{"compound": "α-Ga2O3", "system": "-1% [0001] uniaxial strain", "method": "PW91", "theoretical minimum direct band gap [eV]": 3.046, "expt.": "unstrained Ga2O3 (α (corundum), R-3c): smallest direct gap 5.3 eV"}
{"compound": "BAs", "space_group": "F-43m", "system": "on the lattice of BP", "method": "HSE06@PBE", "theoretical minimum direct band gap [eV]": 4.340, "expt.": "unstrained BAs (zinc blende, F-43m): smallest direct gap 4.12 eV (300 K, spectroscopic ellipsometry)"}